Within r2SCAN, Si5Sn [Cmmm] is found to have an electronic density of states near the Fermi level (within about 0.2 eV) of 0.442 states/eV per atom.
MgGeO2 [I4mm] was studied in r2SCAN+D3(BJ), where its hole effective mass (harmonic mean over directions) equals 0.999 mₑ.
MnCoZn6 [Fm-3m] was studied in PBEsol, where its electronic density of states near the Fermi level (within about 0.2 eV) equals 0.513 states/eV per atom, its spin polarization near EF equals -21.11 % and its maximum atom-resolved spin moment equals 2.286 μ_B.
Within MACE-MPA-0 (machine-learned potential), paramontroseite VO2 [Pnma] (-2.4% biaxial strain in the (010) plane, other dimensions held) (remark: doubtful: it relaxed to a cell whose proportions differ from the given one's by over 8%) is found to have a strain energy of 11.48 meV per atom and a mean in-plane normal stress in the tension-positive convention of -6.658 GPa.
Within AM05, Ti3SiO [Pm-3m] is found to have an average volume per atom of 13 Å3/atom.
Mo6AlSi [P4/mmm] was studied in r2SCAN, where its ΔHf equals 0.1 eV per atom.
CsRhSe2 [R-3m] was studied in MACE-MPA-0 (machine-learned potential), where its lowest zone-center optical phonon frequency (negative if imaginary) equals 56.77 cm^-1.
Within LAK, BaBiO3 [Pm-3m] is found to have an average volume per atom of 17 Å3/atom. In experiments on BaBiO3 (C2/m), the volume is 16.51 Å³/atom (diffraction).
FePt2Ni [P4/mmm] (+1.5% biaxial strain in the (001) plane, other dimensions held) was studied in EAM (force field), where its strain energy equals 8.007 meV per atom and its mean in-plane normal stress in the tension-positive convention equals 6.551 GPa.
Eu [P63/mmc] was studied in PBEsol, where its transverse elastic wave velocity in the polycrystal equals 1.356 km s⁻¹ and its Debye temperature ΘD from the average sound velocity equals 132.4 K. In experiments on Eu (Im-3m), the transverse speed of sound is 1.237 km/s (293 K). In experiments on Eu (phase not stated), the Debye temperature is 118 K (from elastic constants, value at 0 K).
ScBi2FeO6 [R-3] (on the lattice of TiBi2FeO6) was studied in vdW-DF-C09, where its magnetization M equals 0.5 Bohr magnetons per atom.
Hf4Fe3Ir [P4/mmm] was studied in r2SCAN, where its average volume per atom equals 16 Å3/atom.
InAlTeSe2 [Cm] (on the lattice of InAlTeS2) was studied in rVV10, where its hole effective mass (harmonic mean over directions) equals 0.508 mₑ.
Pd5Ag2Se [I4mm] was studied in HSE06, where its K0 equals 111 GPa.
Within HSE06+D3, CBr2Se4 [Pna21] is found to have a computed band-gap energy of 2.5 eV.
Co [P4132] (-3.6% biaxial strain in the (001) plane, other dimensions held) was studied in PBEsol+DMFT, where its max. long-lived d moment (PM state) equals 0.653 μ_B, its largest instantaneous d-shell magnetic moment equals 1.572 μ_B and its quasiparticle mass enhancement equals 1.908.